S₃SeW₂ (space group Imm2) was studied in HSE06+D3(BJ), where its theoretical largest eigenvalue gap in the neighborhood of the Fermi level equals 1.398 eV and its theoretical occupied-unoccupied gap equals 1.398 eV.

Within PBEsol, a neutral H interstitial in Rb2Ba3Cu2Sb2S10 (space group C2/m) (38-atom cell, from the pure elements) (remark: doubtful: it relaxed to a cell whose proportions differ from the given one's by over 8%) is found to have a formation energy E_f of 0.48 eV.

Within r²SCAN, the (101) face of CaCo₄LaP₄ (space group P4/mmm) (slab thickness = 7.1 Å) is found to have a surface energy per unit area of 1.27 J m⁻².

La₂Pt₃Sn (space group P6₃/mmc) was studied in r²SCAN, where its DOS within ~0.4 eV of EF equals 0.651 states/eV per atom.

Within r²SCAN, the (100) face of diiron phosphide (Fe₂P) (space group Pnma) (slab thickness = 11.0 Å) (remark: doubtful) is found to have an E_vac − EF of 3.80 eV.

Within HSE06, the (110) face of Cd₃HgO₄ (space group Pmn2₁) (slab thickness = 9.6 Å) is found to have a theoretical direct band gap of 1.534 eV.

Ir₂MoNi₆Rh₆W (space group I4̄2m) was studied in r2SCAN+rVV10, where its ΔHf equals 0.00 eV atom⁻¹.

As₄CoFe (space group P2/m) was studied in AM05 (remark: doubtful: the average over energy may be far from the value at the Fermi level itself, and can even change the other way), where its DOS within ~0.4 eV of EF equals 0.391 states/eV per atom.

FH₇O₂V₄ (space group P1) was studied in r²SCAN, where its calculated density equals 3.145 g/cm³, its mean nearest-neighbour distance equals 1.799 Å, its cell length a equals 4.503 Å, its cell parameter along the b axis equals 5.086 Å, its unit cell dimension c equals 6.534 Å and its average distance from F to its 2 nearest neighbors equals 2.014 Å.

Within PBEsol, GaInSSe (space group Ima2) (remark: doubtful: the cell and its end members may not have kept one structure) is found to have a formation energy referenced to the I4/mcm phases of InGaSe₂ and InGaS₂ of 3.472 meV/atom.

The (0001) face of AuPt₂Te₃ (space group P3̄m1) (slab thickness = 10.2 Å) was studied in r²SCAN, where its E_vac − EF equals 5.00 eV.

The (001) face of cadmium selenide (CdSe) (space group P4₂/mnm) (slab thickness = 10.8 Å) was studied in N12, where its ionization potential equals 5.36 eV. When CdSe (P63mc) is measured, the ionisation energy is 6.6 eV (photoemission threshold).